Calculated properties

InAlB2Sb4 (space group Cm); PBEsol; cell length a 14.01 Å; cell parameter along the b axis 4.036 Å; length of lattice vector c 7.027 Å; theoretical density 5.513 g/cm^3; average nearest-neighbour interatomic distance 2.404 Å; β (conventional cell) 99.62 deg
Zr10AlSi6Sn (space group P-31m, no. 162); SevenNet-l3i5 (machine-learned potential); bulk modulus 122 GPa
Fe13Mn3 (space group P4/mmm, no. 123), +0.75% biaxial strain in the (001) plane; MACE-MPA-0 (machine-learned potential); ΔE vs. the undeformed cell 0.745 meV/atom; mean in-plane stress σ∥ (positive = tensile) 1.377 GPa
NbAg (space group P4/mmm), on the lattice of NbRu; rSCAN; DOS within ~0.2 eV of EF 0.914 states/eV per atom
Ga3B3N5P (space group P-6m2, no. 187); LDA; theoretical minimum direct energy gap 0.186 eV
HfTiNb2N4 (space group P2/m), -0.75% biaxial strain in the (001) plane; PBEsol; cell length a 5.287 Å; cell parameter along the b axis 3.063 Å; length of lattice vector c 5.410 Å; theoretical density 9.389 g/cm^3; average nearest-neighbour interatomic distance 2.154 Å; distance from hafnium to the closest atom in its first coordination shell 2.172 Å
CdZn2STe2 (space group Cm, no. 8); r2SCAN; heat of formation -0.64 eV atom⁻¹
NdFeNi4 (space group P-6m2, no. 187), -1.2% uniaxial strain along [0001]; MACE-MPA-0 (machine-learned potential); atomic volume 14.4 Å³ per atom
Sn2GeSiO8 (space group Cmmm); LDA; theoretical E_gap 1.16 eV
Ba3V2P4O18 (space group P-1, no. 2); r2SCAN; magnetic moment per atom 0.00 μB per atom
SnWO5 (space group I4mm, no. 107); PBE (remark: doubtful); hole effective mass (harmonic mean over directions) 1.544 m0
LiInS2 (space group Pna21, no. 33); SevenNet-l3i5 (machine-learned potential); atomic volume 23.6 Å³ per atom; vs experiment: volume 22.43 Å³/atom (diffraction)
Bi3SbSe6, isolated sheet; PBEsol; average nearest-neighbour interatomic distance 2.842 Å; vertical distance between the top and bottom atoms 6.966 Å; cell length a 4.078 Å; cell parameter along the b axis 7.074 Å; Se-site bond distance averaged over the first neighbor shell 2.931 Å
GaAlO3 (space group Cm), +3% biaxial strain in the (100) plane; WC; electron effective mass 0.30 m0
MgSnPbBr6 (space group P312, no. 149), at 4 GPa; RPBE; theoretical minimum direct energy gap 1.905 eV
Zr3Si3N8 (space group R3, no. 146); LDA; hole effective mass (harmonic mean over directions) 1.419 m0
LiAsSe2 (space group R-3m); r2SCAN+rVV10; theoretical E_gap 1.12 eV; vs experiment: LiAsSe2 (Cc): optical gap 1.06 eV (at an unstated temperature)
monoclinic NbTe2, at 6 GPa; LDA; N(EF) 0.395 states/eV per atom
HfSnS2Se2, sheet, -2% uniaxial strain in its plane, at right angles to a shortest lattice vector; PBEsol; ΔE vs. the undeformed cell 2.854 meV/atom; uniaxial stress (tension positive) -0.856 N/m
Li2TaVO6 (space group R3); RPBE; theoretical minimum direct energy gap 2.825 eV
cubic GeTe, at 2 GPa; PBE+SOC (remark: doubtful: the gap is so narrow that the bands may be crossed or inverted); theoretical E_gap 0.12 eV; vs experiment: GeTe (amorphous) at ambient pressure: optical gap 0.52 eV (298 K, photon energy where absorption coefficient is 100 cm-1)
BiMnO3 (space group P4mm, no. 99); PBE; atomic volume 12.6 Å³ per atom
MgMn2Se3 (space group Cmcm, no. 63), +3% biaxial strain in the (001) plane; BLYP; magnetic moment per atom 0.00 μB per atom
β-Cu2HgI4 (space group I-42m), +2.4% uniaxial strain along [110], other dimensions held; LDA (remark: doubtful: the gap is so narrow that the bands may be inverted); electron effective mass 0.12 m0
chalcopyrite AgGaSe2; PBE+D3; atomic volume 24.9 Å³ per atom; vs experiment: volume 24.26 Å³/atom (diffraction)
Ru3CoAl6 (space group P3m1, no. 156), +1% uniaxial strain along [1-100]; PBEsol; average transverse strain -0.301 %
TiNiAl2 (space group Fm-3m, no. 225); PBEsol (remark: doubtful); atomic volume 13.7 Å³ per atom
ZrTiSn2S8, sheet; HSEsol; E_vac − E_VBM 7.20 eV
MgZn3S4 (space group R-3m, no. 166); r2SCAN; heat of formation -0.93 eV atom⁻¹
In4PN3 (space group P-43m, no. 215); r2SCAN; atomic volume 17.9 Å³ per atom
Li4TaCo3O8 (space group R-3m, no. 166); r2SCAN; magnetic moment per atom 0.62 μB per atom
Ta4NbV3C4 (space group Pm, no. 6); PBEsol; DOS within ~0.4 eV of EF 0.434 states/eV per atom